Calculated properties

crystal & space group & system & theory & volume [Å³ per atom] & experiment \\
\hline
CuGaSi2 & C2/m & - & r²SCAN & 17.4 & - \\
ScAlZrSe5 & P2_1/m & - & r2SCAN+rVV10 & 25.6 & - \\
Cu18Zn2O15 & I-4 & - & r2SCAN+rVV10 & 11.8 & - \\
Nb5N4 & P31m & - & r²SCAN & 11.6 & - \\
KSrMnRuO6 & F-43m & - & r²SCAN & 11.3 & - \\
FeCoAs2 & P21/m & - & r²SCAN & 13.5 & - \\
YHfSnN3 & C2/m & - & r2SCAN+rVV10 & 16.7 & - \\
SnO2 & P321 & - & r2SCAN+rVV10 & 11.8 & SnO2 (P42/mnm): volume 11.92 Å³/atom (diffraction) \\
FeNi2Au & I4/mmm & - & r²SCAN & 12.7 & - \\
NiHf2O5 & Pc & - & r2SCAN+U & 11.6 & - \\
RuSiO6 & P-1 & - & r2SCAN+rVV10 & 13.0 & - \\
VCu2Au & P4/nmm & - & r²SCAN & 13.6 & - \\
NbPdZn2 & P4/mmm & - & r²SCAN & 14.9 & - \\
AuCAs & P2/m & - & r2SCAN+rVV10 & 16.3 & - \\
CaNiSnN2 & P2_1/m & - & r²SCAN & 12.7 & - \\
Ba3HfSe5 & C2/m & - & r²SCAN & 32.4 & - \\
NiSn & P6_3/mmc & - & r²SCAN & 17.0 & volume 18.18 Å³/atom (diffraction) \\
LaSc3O6 & P6_3/m & - & r²SCAN & 13.6 & - \\
InSbSe3 & Fdd2 & - & r2SCAN+rVV10 & 28.0 & - \\
CuBe4O5 & Imma & - & HSE06 & 7.4 & - \\
HfZnP & Pnma & - & r2SCAN+rVV10 & 15.9 & - \\
MgSc2O4 & Fd-3m & - & r²SCAN & 11.9 & - \\
CoPd9Tl2As2 & Cmm2 & - & PBEsol & 15.8 & - \\
Ge3TaSb23Se43 & R3 & - & r2SCAN+rVV10 & 40.7 & - \\
Sr3AuPO2 & Pmm2 & - & r²SCAN & 20.0 & - \\
Al2O3 & P2/m & - & r²SCAN & 10.8 & Al2O3 (R-3c): volume 8.47 Å³/atom (diffraction) \\
YAlB2O6 & P2_12_12_1 & - & r2SCAN+U & 9.0 & - \\
CrMnAsF & Pmmn & - & r2SCAN+rVV10 & 16.1 & - \\
K4Mo2O5(O2)3 & P1 & ISPIN = 1 & r2SCAN+rVV10 & 15.5 & - \\
Li2CdSiTe4 & I-4 & - & r2SCAN+rVV10 & 30.5 & - \\
MgAl2Se4 & Cmmm & - & r2SCAN+rVV10 & 23.3 & - \\
CuHg3AlO5 & P1 & - & r2SCAN+rVV10 & 14.4 & - \\